{"formula": "cubic perovskite barium metagermanate", "xc": "PBE+D3(BJ)", "calculated band gap [eV]": 0.00}
{"formula": "cubic perovskite strontium hafnium oxide", "case": "at 4.5 GPa", "lab value": "SrHfO3 (cubic perovskite, Pm-3m) at ambient pressure: band gap 6.1 eV", "xc": "hybrid DFT (HSE06)", "calculated band gap [eV]": 5.41}
{"formula": "cubic calcium zirconium trioxide", "xc": "DFT (LDA)", "calculated band gap [eV]": 3.22}
{"formula": "Cd4BeSe2Te3", "sg": "Imm2", "xc": "DFT (r2SCAN)", "calculated band gap [eV]": 1.20}
{"formula": "ZrHfO4", "sg": "P-4m2", "case": "+1% biaxial strain in the (001) plane", "xc": "GW (G₀W₀@PBE)", "calculated band gap [eV]": 5.64}
{"formula": "magnesium monosulfide (MgS)", "sg": "P63mc", "case": "-3% biaxial strain in the (0001) plane", "xc": "HSE06@PBE", "calculated band gap [eV]": 4.53}
{"formula": "ReSTe", "sg": "R3m", "case": "at 3 GPa", "xc": "DFT (PBEsol)", "calculated band gap [eV]": 0.00}
{"formula": "Al3NPAs", "sg": "P3m1", "case": "-2.4% biaxial strain in the (0001) plane, other dimensions held", "xc": "DFT (PBEsol)", "calculated band gap [eV]": 0.00}
{"formula": "YNbN2S", "sg": "P-6m2", "case": "+1% uniaxial strain along [0001], other dimensions held", "xc": "DFT (PBE)", "calculated band gap [eV]": 0.15}
{"formula": "Zr10Pb7", "sg": "P-31m", "xc": "DFT (PBE)", "calculated band gap [eV]": 0.00}
{"formula": "zinc-blende ZnSe", "lab value": "band gap 2.58 eV (298 K, direct)", "xc": "GW (G₀W₀@PBE)", "calculated band gap [eV]": 2.39}
{"formula": "CoAuTe4", "sg": "P21/c", "xc": "DFT (PBE)", "calculated band gap [eV]": 0.00}
{"formula": "VSnTe4", "sg": "P2/m", "case": "+2.25% shear strain between [100] and [010]", "xc": "HSEsol", "calculated band gap [eV]": 0.00}
{"formula": "In3AlAs3P", "sg": "R3m", "xc": "DFT (PBEsol)", "calculated band gap [eV]": 0.18}
{"formula": "Y4AsO4Cl", "sg": "P2/m", "case": "+1% uniaxial strain along [010], other dimensions held", "xc": "DFT (PBE)", "calculated band gap [eV]": 0.99}
{"formula": "CsCl-type caesium bromide", "lab value": "band gap 7.3 eV", "xc": "GW (G₀W₀@PBE)", "calculated band gap [eV]": 6.92}